WS$_{2}$ (tungsten disulfide), sheet, at the lattice parameters of WSe$_{2}$
functional: HSEsol
calculated min. direct gap: 1.741 eV

ScInGaN$_{3}$ in P3m1, no. 156, (10-10) in-plane biaxial strain of -2.4%, no out-of-plane cell relaxation
functional: hybrid DFT (HSE06)
calculated min. direct gap: 3.257 eV

Sc$_{5}$GaN$_{6}$ in P2/m, no. 10
functional: GW (G0W0@PBE)
calculated min. direct gap: 1.188 eV

2H-SiGe, -2.25% axial strain in the [1-100] direction
functional: DFT-PBE
remark: doubtful: the gap is so narrow that the bands may be crossed or inverted
calculated min. direct gap: 0.459 eV

SnMgSTe in R3m, -1.5% biaxial strain in the (0001) plane, other dimensions held
functional: HSE06@PBE
calculated min. direct gap: 1.351 eV

YTaO4 in P-4m2
functional: DFT-PBEsol
calculated min. direct gap: 2.790 eV
expt.: YTaO4 (C2/c): band gap = 5.0 eV (transmittance)

Li3N in P6/mmm, +0.5% biaxial strain in the (0001) plane
functional: HSE06@PBE
calculated min. direct gap: 2.291 eV

InGa$_{5}$Al$_{2}$Te$_{8}$ in P3m1, no. 156
functional: PBE0@PBE
calculated min. direct gap: 1.792 eV

Pb$_{2}$ZrTiO$_{6}$ (PZT 50/50) in Pmm2, no. 25
functional: DFT-PBEsol
calculated min. direct gap: 2.311 eV

w-boron nitride in P6$_{3}$mc, no. 186
functional: PBE+D3(BJ)
calculated min. direct gap: 8.273 eV
expt.: BN (hexagonal (layered), P63/mmc): smallest direct gap = 6.42 eV (film, 300 K, photocurrent excitation spectroscopy)

InAl3P3As in Pmm2
functional: DFT (LDA)
calculated min. direct gap: 1.455 eV

Ga$_{3}$AlN$_{4}$ in P3m1, no. 156
functional: DFT-PBE
calculated min. direct gap: 2.043 eV
expt.: Ga3AlN4 (alloy, P63mc): band gap = 3.95 eV (film, 106 nm, 300 K, spectroscopic ellipsometry)